First-principles data

When tetragonal ordered Mg0.5Zn0.5O (P4/mmm) is calculated with r2SCAN, the calculated minimum vertical band gap is 3.966 eV. When Mg0.5Zn0.5O (alloy, P63mc) is measured, the band gap is 4.5 eV (film).